DFT results

- CdBH5 (space group C2/c, no. 15): r2SCAN hole mass (harmonic mean over directions) 0.938 m_e
- Cd5HgSTe5 (space group Pmm2, no. 25): WC hole mass (harmonic mean over directions) 0.090 m_e
- CsBe4As3 (space group P4/mmm, no. 123): BEEF-vdW hole mass (harmonic mean over directions) 0.269 m_e
- BaSr2CaTe4 (space group P2/m): optB88-vdW hole mass (harmonic mean over directions) 0.373 m_e
- PdGeS2Se (space group C2/m): HLE17 hole mass (harmonic mean over directions) 1.193 m_e
- rhombohedral tungsten(IV) sulfide, sheared by +4.5% between the [1-100] and [11-20] axes: r2SCAN+D3(BJ) hole mass (harmonic mean over directions) 0.638 m_e, energy relative to the unstrained cell 11.24 meV/atom, shear stress 4.445 GPa; vs measured: WS2 (single layer, P63/mmc): hole mass = 0.4 m_e (monolayer, film, 110 K, ARPES)
- Ba2Sr2Se3Te (space group Pmmm): PBEsol hole mass (harmonic mean over directions) 0.383 m_e
- MgSc2SnO6 (space group P-6m2, no. 187): PBEsol hole mass (harmonic mean over directions) 1.201 m_e
- PbZrO3 (lead zirconium oxide) (space group P4mm, no. 99), same cell size and shape as PbSnO3: optB86b-vdW hole mass (harmonic mean over directions) 0.542 m_e
- VOBr3 (space group Aem2, no. 39): rev-vdW-DF2 (remark: doubtful) hole mass (harmonic mean over directions) 1.844 m_e
- BaMgLa2O5 (space group Immm, no. 71): PBEsol (remark: doubtful) hole mass (harmonic mean over directions) 2.057 m_e
- Pb3Be3S2Se4 (space group Cm, no. 8), uniaxial [010] strain of +1.5%: r2SCAN hole mass (harmonic mean over directions) 0.629 m_e, median energy of the optical transitions 4.823 eV, energy relative to the unstrained cell 1.087 meV/atom, uniaxial stress, positive in tension 0.943 GPa
- ordered Al0.625Ga0.375N (space group C222, no. 21), uniaxial [100] strain of -0.75%: mBJ (remark: doubtful) hole mass (harmonic mean over directions) 0.628 m_e
- BaPb2Te2Se (space group Immm, no. 71): r2SCAN (remark: doubtful) hole mass (harmonic mean over directions) 0.249 m_e
- C7H11NO4 (space group P21, no. 4), external pressure of 2 GPa: r2SCAN+D3(BJ) hole mass (harmonic mean over directions) 2.626 m_e
- Cs2ThBr6 (space group Fm-3m): HLE16 (remark: doubtful) hole mass (harmonic mean over directions) 2.677 m_e
- MgSn2I6 (space group C2/m, no. 12): rev-vdW-DF2 hole mass (harmonic mean over directions) 1.097 m_e, shear modulus (Hill average) 6.87 GPa, Young's modulus (Hill average) 17.82 GPa, Poisson's ratio (Hill average) 0.297
- Te2O2SeS (space group Pm, no. 6), under biaxial strain of -2% in the (001) plane: r2SCAN+D3(BJ) hole mass (harmonic mean over directions) 0.746 m_e, median energy of the optical transitions 4.292 eV, energy relative to the unstrained cell 4.946 meV/atom, mean in-plane stress, positive in tension -2.006 GPa
- BaSrLuFeO6 (space group F-43m): r2SCAN (remark: doubtful) hole mass (harmonic mean over directions) 1.584 m_e
- Cu2TeI6 (space group R-3): r2SCAN+D3(BJ) hole mass (harmonic mean over directions) 0.740 m_e, shear modulus (Hill average) 8.06 GPa, Young's modulus (Hill average) 20.69 GPa, elastic constant C11 35.49 GPa, elastic constant C12 12.45 GPa
- Sn2H7N3O2 (space group P-1, no. 2): rVV10 (remark: doubtful) hole mass (harmonic mean over directions) 1.374 m_e
- GaAsAl4N2P4 (space group Cm): LDA hole mass (harmonic mean over directions) 1.093 m_e
- BiTaO4 (space group P-4m2): r2SCAN hole mass (harmonic mean over directions) 0.832 m_e
- BaSr3O3 (space group Imm2, no. 44), under biaxial strain of +0.5% in the (001) plane: PBEsol+D3(BJ) (remark: doubtful: the gap is so narrow that the bands may be inverted) hole mass (harmonic mean over directions) 0.537 m_e
- Cd3SbCl3 (space group Pm, no. 6): r2SCAN+D4 hole mass (harmonic mean over directions) 0.273 m_e
- C4H3IN2 (space group Pnma, no. 62): r2SCAN+D3(BJ) hole mass (harmonic mean over directions) 1.874 m_e
- Ba2CdPBi (space group Cmc21, no. 36): AM05 hole mass (harmonic mean over directions) 0.138 m_e
- ordered InSb2O4Br0.5Cl0.5 (space group I4/mmm, no. 139): AM05 hole mass (harmonic mean over directions) 0.687 m_e
- InAlS2Se (space group Cmc21, no. 36), biaxially strained by +3% in the (010) plane, cell otherwise fixed: r2SCAN+D3(BJ) hole mass (harmonic mean over directions) 0.905 m_e, energy relative to the unstrained cell 17.58 meV/atom, mean in-plane stress, positive in tension 3.837 GPa
- Pb2GeF8 (space group C2/m, no. 12): r2SCAN hole mass (harmonic mean over directions) 1.719 m_e
- Sr2Y2O5 (space group P4/mmm): MS2 (remark: doubtful) hole mass (harmonic mean over directions) 1.285 m_e
- C26H34N4 (space group P-1, no. 2), external pressure of 1 GPa: GAM (remark: doubtful) hole mass (harmonic mean over directions) 4.037 m_e